Calculated properties

compound	space group	system	functional	remark	result	lab value
AlGePtY	Cmcm	-	r²SCAN	-	formation energy -1.1 eV/atom	-
Cr3Ge	Pm-3n	-4.5% biaxial strain in the (111) plane	GGA-PBEsol	-	energy relative to the unstrained cell 79.58 meV/atom; mean in-plane stress, positive in tension -25.05 GPa	-
BiGa2Sr2	Cmmm	+3% biaxial (001) strain at constant perpendicular cell length	HSEsol+SOC	-	computed band gap 0.0 eV	-
C2H6Br2SSe	P21/c	at 0.5 GPa	r²SCAN+D3(BJ)-ATM	-	volume 15 Å³/atom	C2H6Br2SSe (P21/c) at ambient pressure: volume 14.88 Å³/atom (100 K, diffraction)
MnRhSe4	C2/m	-	LDA	-	net magnetic moment 0.4 μB/atom	-
AlC2Ti3	P63/mmc	+3% shear, axes [1-100] and [0001]	HSE06	-	computed band gap 0.0 eV	unstrained AlC2Ti3 (MAX phase, P63/mmc): band gap 0 eV (a metal, no gap)
CaMgOS	P63mc	-	MACE-MPA-0 (machine-learned potential)	-	bulk modulus 65 GPa	-
Ba4Ge3Si	Cm	under uniaxial strain of +0.8% in the [010] direction	r²SCAN	-	longest distance from Ge to its first shell of neighbours 2.677 Å; mean transverse strain -0.139 %	-
C5N4	R3c	at 2 GPa	HSE06+D3	-	volume 13 Å³/atom	-
BeNa2Se3SiTe	P1	-	BEEF-vdW	-	computed smallest direct gap 2.576 eV	-
HfS6SnSr2	P4mm	-	GGA-PBEsol	-	density of states within about 0.2 eV of the Fermi level 0.110 states/eV per atom	-
B4BiAsSb2	Amm2	-1.6% biaxial strain in the (001) plane	LAK	-	onset of strong absorption (10 per μm) 2.991 eV; reflectance at 589 nm 31.06 %; refractive index at 589 nm 3.517; extinction coefficient at 589 nm 0.046; refractive index at 193 nm 2.185; extinction coefficient at 193 nm 3.161	-
CdCu2S4Si	Pmn21	-	GGA-PBEsol	-	onset of strong absorption (10 per μm) 2.673 eV; reflectance at 589 nm 27.53 %; refractive index at 589 nm 3.197; extinction coefficient at 589 nm 0.172; refractive index at 193 nm 2.321; extinction coefficient at 193 nm 1.770	-
ScTiIr2	P4/mmm	on the lattice of ScTiNi2	vdW-DF-cx	-	density of states within about 0.2 eV of the Fermi level 0.773 states/eV per atom; mean Fermi velocity 3.683 10⁵ m/s	-
FeMn2Si	P4/mmm	-	RPA@PBEsol	doubtful: it includes the strain energy of another functional's geometry	formation energy -0.2 eV/atom	-
CdNb5	Cmmm	-	PET-MAD-S 1.6 (machine-learned potential)	-	shear modulus (Hill average) 40.10 GPa; Young's modulus (Hill average) 109.3 GPa; Poisson's ratio (Hill average) 0.363; longitudinal speed of sound in a polycrystal 4.654 km/s; transverse speed of sound in a polycrystal 2.155 km/s; elastic Debye temperature 273.3 K	-